Simulation summary

crystal & symmetry & measured & theory & result \\
\hline
Nb2SbO6 & C2/c & - & r2SCAN & occupation n_2p per O atom 4.9; occupied O 2p band center relative to the Fermi level -5.83 eV \\
Ba3MnSb2O9 & C2/c & ordered moment = 4.08 μB (for Mn, 2.3 K, powder neutron diffraction) & r2SCAN+U & largest sphere-integrated spin magnetisation 4.21 Bohr magnetons; ΔE (lowest non-altermagnetic order minus lowest altermagnetic order) -12 meV per magnetic atom \\
GaRh$_{2}$W & P4/mmm, #123 & - & r2SCAN & colour parameter L* 80; redness (a*) 1; b* value 1; chroma C* 1 \\
Al$_{3}$BaZn$_{3}$ & P2$_{1}$/m, #11 & - & r2SCAN & imaginary part of the interband dielectric function at 3 eV 16; imaginary part of the interband dielectric function at 5 eV 3.6 \\
Sc2MgRu & P4/mmm & - & r2SCAN & imaginary part of the interband dielectric function at 0.5 eV 73; imaginary part of the interband dielectric function at 0.75 eV 46; imaginary part of the interband dielectric function at 1 eV 23; imaginary part of the interband dielectric function at 1.25 eV 25; imaginary part of the interband dielectric function at 1.5 eV 22; imaginary part of the interband dielectric function at 2 eV 18 \\
ordered Cs$_{1.5}$Rb$_{1.5}$Bi & P3m1, #156 & - & r2SCAN+rVV10 & formation energy from the elements -0.50 eV/atom \\
AlBa$_{2}$PPd$_{6}$ & R-3m, #166 & - & r2SCAN & solar absorptivity of the opaque material 48 %; visible light transmittance of a 10 nm film 28 %; hyperbolic bandwidth 0.00 eV; average interband ε₂ between 800 and 2500 nm 30 \\
BaO$_{24}$Si$_{7}$Yb$_{6}$ & P2$_{1}$/m, #11 & - & r2SCAN & EFG tensor eigenvalue V$_{zz}$ for Ba 7.97 ×10²¹ V/m²; EFG asymmetry parameter η at the Ba site 0.07; unsigned quadrupole coupling constant (QCC) of Ba 45.5 MHz; max. NQR freq. (Ba) 22.8 MHz \\